Formula & Symmetry & Case & Method & Remark & Result & measured \\
\hline
TiPd4 intermetallic & I4/m, tetragonal & - & DFT-PBEsol & - & DOS within ~0.2 eV of EF 1.000 states/eV per atom; G_VRH 66.05 GPa; aggregate Young's modulus Y (VRH) 178.6 GPa; C11 276.6 GPa; C12 145.5 GPa; C13 178.6 GPa & - \\
Pd4Cu3In2 intermetallic & C2/m, monoclinic & neutral copper-on-palladium antisite defect (Cu_Pd) (next to 6 Cu, 3 In and 3 Pd), 36-atom supercell, elemental reference states & BEEF-vdW & doubtful: it includes the strain energy of another functional's geometry & formation energy 0.48 eV & - \\
Ba3Ga2 & C2/c & (110) surface, 12.3 Å film & DFT-PBEsol & - & electron work function 2.35 eV & - \\
Ti8Ir2Ga & C2/m & (110) surface, 4.1 Å film & hybrid DFT (HSE06) & - & DOS within ~0.2 eV of EF 0.565 states/eV per atom & - \\
YAu4Sn intermetallic & P4/mmm, tetragonal & (110) surface plane, 10.3-Å-thick slab & HSEsol & - & DOS within ~0.2 eV of EF 0.332 states/eV per atom & - \\
Ta9As2Te16 & P1, triclinic & pair arrangement: intermediate & r²SCAN+rVV10+SOC & doubtful: it includes the strain energy of another functional's geometry & E_int of the pair (< 0 for attraction) 0.190 eV & - \\
Ti3Mo3Ge2Si (10-10) surface & P-62m, hexagonal & 18.1-Å-thick slab & DFT-PBEsol & - & surface energy σ 2.29 J/m² & - \\
CaYPt2 intermetallic & Amm2, orthorhombic & - & DFT-PBEsol & - & bulk modulus K 90 GPa & - \\
vacancy-ordered double perovskite Rb2PdI6 (111) surface & - & 12.8-Å-thick slab & DFT (r2SCAN) & - & computed VBM–CBM gap 0.31 eV & - \\
ordered Mg0.25Cd0.25Hg0.5Te (11-20) surface & R3m, rhombohedral & 11.5-Å-thick slab & HSE12 & - & conduction band minimum below the vacuum level 3.91 eV & - \\
CsBeF3 (cesium beryllium fluoride) & P2_12_12_1, orthorhombic & (001) surface plane, 19.4-Å-thick slab & DFT-PBEsol & - & conduction band minimum below the vacuum level 0.67 eV & - \\
CoNiCu4 intermetallic & P3m1, trigonal & (11-20) surface plane, 5.0-Å-thick slab & hybrid DFT (HSE06) & - & net magnetization 0.50 μ_B/atom & - \\
FeCo2Ni2 intermetallic & Cm, monoclinic & - & DFT-PBEsol & - & net magnetization 1.38 μ_B/atom & - \\
CdGa2O4 (cadmium gallium oxide) & Ama2, orthorhombic & chlorine dopant on an oxygen site (Cl_O) (site 1 of 3), 1-in-24 replacement & DFT-PBEsol & - & substitution energy E_sub 1.73 eV & - \\
Mg6Pt5Ag intermetallic & P2/m, monoclinic & (001) surface plane, 6.8-Å-thick slab & DFT (r2SCAN) & - & electron work function 4.25 eV & - \\
α-NiS & - & - & DFT-PBEsol & - & volume 12.7 Å³ per atom & volume 13.71 Å³/atom (300 K, diffraction) \\
Sr8Pd5Au & I-4 & Ag substituting for Pd (site 1 of 2), 10% Ag & r²SCAN+SOC & - & DOS within ~0.4 eV of EF 0.487 states/eV per atom & - \\
MgCd2S2Se & Imm2 & (100) surface, 10.4 Å film & DFT-PBEsol & - & VBM depth below vacuum 6.05 eV & - \\
Sc4InS2 (scandium indium sulfide) & Cmcm, orthorhombic & neutral sulfur-site vacancy (V_S), supercell of 28 atoms & AM05 & - & DOS within ~0.4 eV of EF 0.705 states/eV per atom & - \\
AgCuAl3 intermetallic & I4mm, tetragonal & - & hybrid DFT (HSE06) & doubtful & DOS within ~0.4 eV of EF 0.287 states/eV per atom & - \\
ilmenite CdSnO3 & R-3 & Zn substituting for Cd, 1 in 8 & PET-OMat-S (machine-learned potential) & - & substitution energy E_sub -0.18 eV & - \\
Zn4Al & R-3m & (0001) surface, 10.9 Å film & DFT-PBEsol & - & electron work function 4.36 eV & - \\
Mg6S5Se & C2/m, monoclinic & tellurium dopant on a selenium site (Te_Se), 1-in-6 replacement & GW (G0W0 from r²SCAN) & - & computed max. energy gap near EF 3.886 eV; computed electronic gap between occupied and empty levels 3.886 eV & - \\
TaWSi4 (tantalum tungsten silicide) & P4/mmm, tetragonal & (101) surface plane, 12.0-Å-thick slab & DFT (r2SCAN) & - & DOS within ~0.2 eV of EF 0.399 states/eV per atom & - \\
YScN2 (yttrium scandium nitride) & R3m, rhombohedral & neutral native nitrogen interstitial (N_i), supercell of 48 atoms & DFT (r2SCAN) & - & cell spin magnetic moment 1 μ_B & - \\
ordered Zr0.5Ti1.5C & P-3m1, trigonal & neutral titanium-site vacancy (V_Ti), supercell of 36 atoms & r²SCAN+D3(BJ)-ATM & doubtful: the average over energy may be far from the value at the Fermi level itself, and can even change the other way & DOS within ~0.4 eV of EF 0.757 states/eV per atom & - \\
Mg3Cd2Zn3S8 & Pm & Sb substituting for Mg (site 3 of 3), 1 in 6 & r²SCAN0 & doubtful & computed max. energy gap near EF 1.381 eV & - \\
Hf3ZrN (hafnium zirconium nitride) & Pm-3m, cubic & - & DFT (r2SCAN) & - & volume 18.3 Å³ per atom & - \\
Ca2CoTeO6 & P21/c & neutral Ca-on-Co antisite, 40-atom cell & hybrid DFT (HSE06) & - & computed max. energy gap near EF 3.971 eV; computed electronic gap between occupied and empty levels 3.971 eV; cell spin magnetic moment 9 μ_B; largest single-site spin moment (m_max) 2.708 μ_B & - \\
davemaoite (CaSiO3) & Pm-3m, cubic & lutetium dopant on a calcium site (Lu_Ca), 1-in-8 replacement & hybrid DFT (HSE06) & doubtful & cell spin magnetic moment 0.250 μ_B; largest single-site spin moment (m_max) 0.019 μ_B & - \\
ordered Cd0.25Hg0.75Se & Pmn2_1, orthorhombic & iodine dopant on a selenium site (I_Se) (site 1 of 3), 1-in-16 replacement & DFT-PBEsol & - & substitution energy E_sub 0.09 eV & - \\
IrCoNi4Al6 intermetallic & I4mm, tetragonal & neutral nickel-on-aluminum antisite defect (Ni_Al) (next to 6 Al, 2 Co, 2 Ir and 4 Ni), supercell of 24 atoms & vdW-DF-cx & - & DOS within ~0.4 eV of EF 0.600 states/eV per atom & - \\